Simulation summary

| Compound | Space group | System | Functional | Remark | Result | measured |
|---|---|---|---|---|---|---|
| ordered MgSiP1.5As0.5 | C2 | - | PBEsol+D3 | - | hole eff. mass (directional harmonic avg.) 0.312 m₀ | - |
| Ba1 Ca3 Pd1 | Pm-3m | - | DFT (PBEsol) | - | atomic volume 37.3 A^3/atom | - |
| beta-NaS | P63/mmc | (0001) biaxial strain, ε = +1% | DFT-LDA | - | atomic volume 20.7 A^3/atom | unstrained NaS (R-3m): volume = 26.23 Å³/atom (diffraction) |
| B4 V3 | Immm | under uniaxial strain of +2% in the [100] direction | PET-OMat-S (machine-learned potential) | - | total energy per atom referenced to zero strain 6.030 meV atom⁻¹; uniaxial stress (tension positive) 11.26 GPa | - |
| ordered InP0.4As0.4Sb0.2 | Cm | - | r2SCAN meta-GGA | - | E_form -0.34 eV/atom | - |
| Hf1 N2 Zn1 | I-42d | (001) biaxial strain, ε = +1.6% | DFT (PBEsol) | - | wavenumber of the lowest-lying optical phonon at the Brillouin zone centre (negative if imaginary) 136.4 cm⁻¹; ⟨ε∞⟩ 6.896; static refractive index n(0) averaged over directions 2.626; Δn (ne − no) 0.020 | - |
| Ga1 In1 O4 Zn1 | R3m | (11-20) biaxial strain, ε = -1% | PBEsol on HSE06 bands+SOC | - | 300 K electron mobility averaged over x, y and z 323.6 cm2/V·s; directionally averaged electron mobility in the plane of the applied strain at T = 300 K 311.1 cm2/V·s; mobility of electrons along the normal to the strained plane at T = 300 K 348.5 cm2/V·s | Ga1 In1 O4 Zn1 (amorphous): electron mobility = 10 cm²/(V s) (298 K, film deposited at room temperature) |
| ordered SrBa0.5Ca0.5MgPAs | Cm | - | r2SCAN meta-GGA | - | E_form -1.24 eV/atom | - |
| La2PtCuC | P4/mmm | - | HSE06 hybrid DFT | - | near-Fermi-level density of states (DOS, window half-width ≈ 0.2 eV) 0.679 states/eV per atom | - |
| Al3 As2 P1 | P3m1 | biaxially strained by +2.4% in the (0001) plane, cell otherwise fixed | GFN1-xTB (tight binding) | - | total energy per atom referenced to zero strain 11.82 meV atom⁻¹; average of the two in-plane principal stresses (tension taken as positive) 3.423 GPa | - |
| Al2 C4 Ti3 V3 | P-3m1 | - | PET-MAD-S 1.6 (machine-learned potential) | - | atomic volume 11.8 A^3/atom | - |
| As2 Cd1 | Pna21 | - | r2SCAN meta-GGA | - | density 5.279 g/cm3; mean nearest-neighbour (NN) spacing 2.484 Å; lattice parameter a 10.37 Å; b lattice parameter 5.704 Å; lattice constant c 5.580 Å; average nearest-neighbor distance at the 2-coordinate As site 2.429 Å | As2 Cd1 (I4122): density = 5.8 g/cm³ (directly measured) |
| Ca4 Po3 Te1 | Pm-3m | biaxially strained by +3.6% in the (001) plane, cell otherwise fixed | r2SCAN meta-GGA | - | ε(0) 15.3 | - |
| Ba3 Ga1 N3 | P63/m | - | DFT-LDA | - | computed band gap 0.41 eV | - |
| As3 In7 P3 Sb1 | R3m | - | DFT (PBEsol) | - | arithmetic mean of the Voigt and Reuss shear moduli 26.31 GPa; Young's modulus (Voigt–Reuss–Hill average) 68.39 GPa; elastic modulus C11 96.84 GPa; elastic modulus C12 40.32 GPa; elastic modulus C13 33.15 GPa; elastic modulus C33 106.0 GPa | - |
| Ge1 Ti3 | Pm-3m | - | HSE06 hybrid DFT | doubtful: it includes the strain energy of another functional's geometry | E_form -0.41 eV/atom | - |